Calculated properties

We ran vdW-DF-cx on CrRb2Cl4 (I4/mmm, No. 139) and found that its electronic DOS in a window of about ±0.2 eV centered on the Fermi energy is 0.131 states/eV per atom, its degree of spin polarisation around EF is 100 % and its maximum site-projected spin moment is 3.657 μ_B. Measurements on it find an ordered moment of 3.8 μB (K2NiF4 type, for Cr, 4.3 K, neutron scattering).
When the (100) surface of V3Ga2 (P4/mbm) (6.5 Å film) is calculated with HISS, the E_vac − EF is 4.6 eV.
When a CuPt2Co(110) slab (P4/mmm, No. 123) (3.8 Å film) is calculated with HLE17, the electronic DOS in a window of about ±0.2 eV centered on the Fermi energy is 0.725 states/eV per atom, the degree of spin polarisation around EF is -55.76 % and the maximum site-projected spin moment is 2.103 μ_B.
We ran SOGGA11 on neutral antisite Ga on the W sublattice (Ga_W) in GaCo2W (P4/mmm, No. 123) (32-atom cell) and found that its electronic DOS in a window of about ±0.4 eV centered on the Fermi energy is 0.669 states/eV per atom.
When a Zn2ZrY(110) slab (Fm-3m, No. 225) (9.6 Å film) is calculated with DFT-PBEsol, the theoretical VBM–CBM gap is 0.0 eV.
We ran DFT-PBEsol on CuScSrSSe2 (Cmcm, No. 63) and found that its transverse sound velocity vt of the polycrystalline aggregate is 2.760 km/s and its Debye temperature derived from elastic moduli is 331.4 K.
We ran WC on a neutral vacancy on the Ru sublattice (V_Ru) in OsRuSe4 (P2/m, No. 10) (24-atom cell, from the pure elements) (remark: doubtful: it includes the strain energy of another functional's geometry) and found that its ΔEf is 2.1 eV.
We ran rev-vdW-DF2 on a 2D sheet of ordered AgBr0.5I0.5 (P63mc, No. 186) (1 layer) (remark: doubtful) and found that its electron affinity χ is 4.6 eV.
When neutral antisite Au on the Ti sublattice (Au_Ti) in AuTi (P4/mmm, No. 123) (32-atom cell) is calculated with DFT (r2SCAN), the average outward displacement of the defect's nearest neighbors is 0.034 angstrom and the displacement d_max of the most displaced host atom is 0.067 angstrom.
We ran DFT (r2SCAN) on In6Pt4Ba (P-6m2, No. 187) and found that its electronic DOS in a window of about ±0.4 eV centered on the Fermi energy is 0.336 states/eV per atom.
We ran DFT (r2SCAN) on Ge substituting for Ga in Zn2GaNO2 (Cmc21) (1 in 6) and found that its ΔE_sub is 1.5 eV.
When BaZrO3 (R-3) is calculated with DFT-PBEsol, the cell volume per atom is 16 Å³/atom. As measured, BaZrO3 (Pm-3m) has a volume of 14.73 Å³/atom (diffraction).